formula  space group  case  functional  volume [Å³ per atom]  expt.
Pd3In3Sn2  R3m  at 4 GPa  DFT (PBE)  21  -
monoclinic RuCoSn2  P2_1  -  SevenNet-0 (machine-learned potential)  17  -
CdPbO2  P4mm  -  PBE+D3(BJ)  18  -
h-ZrRuP  P-62m  -  DFT (PBEsol)  15  -
monoclinic MgScGaSnN4  Pm  -  PET-OMAD-S (machine-learned potential)  13  -
rhombohedral Ge5Si9  R3m  -1.5% uniaxial strain along [0001]  Tersoff (force field)  21  -
Pt2AgZn  P4/mmm  -  r2SCAN meta-GGA  15  -
rhombohedral magnesium tin nitride  R3m  +2% uniaxial strain along [0001]  DFT (PBE)  15  -
rhombohedral zinc germanium arsenide  R3m  -  r2SCAN meta-GGA  23  ZnGeAs2 (I-42d): volume 22.40 Å³/atom (diffraction)
magnesium oxide  -  -  DFT (PBEsol)  9  volume 9.34 Å³/atom (diffraction)
tetragonal CdZn4Te5  I-4m2  -  PET-OMAD-S (machine-learned potential)  29  -
Rb2AgInCl6 double perovskite  -  -  DFT (PBEsol)  27  -